First-principles data

Within optB88-vdW, TmNi2B2C (thulium nickel borocarbide) (I4/mmm, no. 139) is found to have a longitudinal sound velocity of 5.90 km/s, a transverse speed of sound of 2.99 km/s and a θ_Debye of 447 K. Experiment gives TmNi2B2C (phase not stated) a Debye temperature of 320 K (1.5 to 400 K, calorimetric, specific heat).
Within optB86b-vdW, B1 lithium chloride is found to have a longitudinal sound velocity of 5.61 km/s, a transverse speed of sound of 3.37 km/s and a θ_Debye of 435 K. Experiment gives it a longitudinal speed of sound of 5.256 km/s (rock salt, 295 K, Hill average of single-crystal constants, ultrasonic pulse), a transverse speed of sound of 3.046 km/s (rock salt, 295 K, Hill average of measured single-crystal constants, ultrasonic pulse) and a Debye temperature of 422 K.
Within vdW-DF-cx, α-strontium is found to have a longitudinal sound velocity of 2.79 km/s, a transverse speed of sound of 1.59 km/s and a θ_Debye of 129 K. In experiments on it, the longitudinal speed of sound is 2780 m/s (293 K), the transverse speed of sound is 1520 m/s and the Debye temperature is 147 K (fcc).
Within rVV10, chalcopyrite cadmium germanium diarsenide is found to have a longitudinal sound velocity of 4.03 km/s, a transverse speed of sound of 2.18 km/s and a θ_Debye of 240 K. Experiment gives it a longitudinal speed of sound of 3.78 km/s and a Debye temperature of 240.9 K (chalcopyrite, calorimetric, extrapolated to 0 K).
Within vdW-DF2, Ti3SiC2 (titanium carbosilicide) (P63/mmc, no. 194) is found to have a longitudinal sound velocity of 8.62 km/s, a transverse speed of sound of 5.28 km/s and a θ_Debye of 743 K. In the lab, Ti3SiC2 (P63/mmc) shows a longitudinal speed of sound of 9.14 km/s (polycrystal), a transverse speed of sound of 5.613 km/s (polycrystal, ultrasonic pulse-echo) and a Debye temperature of 813 K (312 MAX phase, from elastic constants).
CsCl-type GdRh was studied in vdW-DF-cx, where its longitudinal sound velocity equals 3.75 km/s, its transverse speed of sound equals 1.60 km/s and its θ_Debye equals 199 K. As measured, it has a Debye temperature of 198 K (CsCl type, polycrystal, calorimetric, heat pulse calorimetry).
LaTi2Al20 (Fd-3m, no. 227) was studied in r2SCAN+rVV10, where its longitudinal sound velocity equals 7.53 km/s, its transverse speed of sound equals 4.59 km/s and its θ_Debye equals 586 K.
Within DFT-LDA, EuAuSb (P63/mmc, no. 194) is found to have a longitudinal sound velocity of 3.17 km/s, a transverse speed of sound of 1.69 km/s and a θ_Debye of 192 K.
CaFe4Sb12 skutterudite was studied in r2SCAN+D3, where its longitudinal sound velocity equals 4.56 km/s, its transverse speed of sound equals 2.76 km/s and its θ_Debye equals 320 K.
Within RPBE, SmPd2Al3 (P6/mmm, no. 191) is found to have a longitudinal sound velocity of 5.21 km/s, a transverse speed of sound of 2.93 km/s and a θ_Debye of 366 K.
Within revPBE+D3, CoSb3 (Im-3) is found to have a longitudinal sound velocity of 4.83 km/s, a transverse speed of sound of 2.86 km/s and a θ_Debye of 333 K. Experiment gives it a longitudinal speed of sound of 4.65 km/s (skutterudite, 298 K, 95% dense), a transverse speed of sound of 2.8 km/s (skutterudite, 298 K, 95% dense) and a Debye temperature of 319 K (skutterudite, 298 K, from elastic constants, 95% dense).
A15 V3Ga (Pm-3n) was studied in PBE+D3, where its longitudinal sound velocity equals 5.64 km/s, its transverse speed of sound equals 2.01 km/s and its θ_Debye equals 285 K. When V3Ga (Pm-3n) is measured, the Debye temperature is 310 K (calorimetric, 0 K value, argon-quenched from 1250 °C).